Computed values

zinc tungsten oxide (P2/c), +3% shear strain between [100] and [010] by GGA-PBEsol (remark: doubtful) -> hole conductivity effective mass (directional harmonic mean) 1.087 m₀
Hf$_3$ZrO$_8$ (I-42m) by GLLB-SC (remark: doubtful) -> hole conductivity effective mass (directional harmonic mean) 1.199 m₀
MgCdZn$_2$S$_4$ (Amm2), +1.2% biaxial strain in the (010) plane by WC -> hole conductivity effective mass (directional harmonic mean) 0.411 m₀
Rb5AgSe3 (P-62m) by GGA-PBE (remark: doubtful) -> hole conductivity effective mass (directional harmonic mean) 2.500 m₀
hafnium(IV) silicate (Cmmm) by GGA-PBE -> hole conductivity effective mass (directional harmonic mean) 1.804 m₀, Hill shear modulus 128.9 GPa, isotropic Young's modulus in the Voigt–Reuss–Hill (VRH) scheme 327.4 GPa; vs experiment: HfSiO4 (I41/amd): Young's modulus = 297 GPa (powder, nanoindentation)
MgZn$_4$O$_5$ (I-4m2), at 7.5 GPa by GGA-PBEsol -> hole conductivity effective mass (directional harmonic mean) 0.677 m₀
Sc$_3$In$_2$AlN$_6$ (C2/m), +3% biaxial strain in the (001) plane by GLLB-SC -> hole conductivity effective mass (directional harmonic mean) 0.719 m₀
Ge2SeTe, sheet, +1.5% biaxial strain in its plane by r2SCAN+rVV10 -> hole conductivity effective mass (directional harmonic mean) 0.200 m₀, elastic strain energy 3.230 meV per atom, average in-plane stress (tensile positive) 1.648 N/m